Computed values

In₂Ga₃AlAs₆ [Pmn2₁, no. 31] | r2SCAN+rVV10 | V/N 24 Å3/atom
SrPdSe [F4̄3m, no. 216] | r2SCAN | formation energy from the elements -1.1 eV per atom
Ca₆HgI₁₂ [R3̄, no. 148] | r2SCAN | D_calc 3.93 g/cm^3 | E_hull (compound itself excluded from the hull) 41 meV per atom | cohesive energy of the solid 3.20 eV per atom
(001)-oriented KBa₄O₄ surface [I4/m, no. 87] | r2SCAN | vacuum work function 1.8 eV
layered LiCoO2 [R-3m] | r2SCAN | formation energy from the elements -1.8 eV per atom; vs measured: formation enthalpy -678.1 kJ/mol (powder, 298 K, high-temperature oxide melt drop solution calorimetry)
TlBa₂ReO₆ [C2/m, no. 12] | r2SCAN | modulus of rigidity 24 GPa | Young's modulus 64 GPa
HfZrCo₂Si₈Sb₄ [I422, no. 97] | r2SCAN | formation energy from the elements 0.1 eV per atom
NaNbTe₂ [P2₁/m, no. 11] | r2SCAN+rVV10 | formation energy from the elements -0.7 eV per atom
Li2GaTi2IrO8 [P212121] | r2SCAN+U | V/N 10 Å3/atom
Li₂Ru₄Ga₃ [I4/mmm, no. 139] | r2SCAN+rVV10 | modulus of rigidity 47 GPa | Young's modulus 118 GPa
ScMg₅ [P3m1, no. 156] | r2SCAN | D_calc 2.00 g/cm^3 | E_hull (compound itself excluded from the hull) 28 meV per atom | cohesive energy of the solid 2.09 eV per atom | density of states at the Fermi energy 0.57 per eV per atom
(101̄)-oriented W₂P surface [P2₁/m, no. 11] | r2SCAN | vacuum work function 4.7 eV
LiNbO₂ [Cm, no. 8] | r2SCAN | modulus of rigidity 74 GPa | Young's modulus 186 GPa
Cs₃CuTi₂O₆ [P1, no. 1] | r2SCAN | computed electronic band gap 3.0 eV
tetragonal MoSi₂ | r2SCAN | formation energy from the elements -0.5 eV per atom; vs measured: formation enthalpy -31.48 kcal/mol (298 K)
cubic ZrW₂O₈ [P2₁3, no. 198] | r2SCAN | formation energy from the elements -2.7 eV per atom
wurtzite BeTe [P63mc], Sb on Te's site | r2SCAN+rVV10, against HSE06's band edges | acceptor ionization energy ΔE_A from the valence band edge 0.27 eV | depth of the defect's deepest level from the nearer band edge 0.27 eV | acceptor-related emission peak energy 2.49 eV | classical energy barrier to non-radiative capture at the defect 11.10 eV
hexagonal perovskite Ba₃LaRu₂O₉ | HSE06 | computed E_g^dir 1.78 eV
Bi₃SnO₇ [C222₁, no. 20] | HSE06 | computed electronic band gap 0.7 eV
ScNbGe [P4/nmm, no. 129] | r2SCAN | highest magnetic moment on any atom 0.27 Bohr magnetons | saturation magnetization 0.13 T | modulus of the electron spin polarization P(E_F) 26 % | ferromagnetic stabilization energy relative to the lowest competing magnetic order 5 meV per magnetic atom
Mg4W13Ru12 [I-43m], (100) surface | r2SCAN | γ_surf 2.5 J/m^2
(110)-oriented ThMn₂Pt₃Sb₃ surface [Imm2, no. 44] | r2SCAN | γ_surf 1.0 J/m^2
Nb3Ag [Pm-3n], (111) surface | r2SCAN | vacuum work function 3.9 eV
CdMo₄S₈ [P6₃/mmc, no. 194] | r2SCAN | D_calc 3.97 g/cm^3 | E_hull (compound itself excluded from the hull) 92 meV per atom | cohesive energy of the solid 4.46 eV per atom